CsAl3(Se2O5)3(SeO3)2 (P-62c): theory against experiment

Volume
- calculated, r2SCAN+rVV10: 14.57 Å³/atom
- calculated, r2SCAN: 14.97 Å³/atom
- expt.: 14.72 Å³/atom (293 K, diffraction)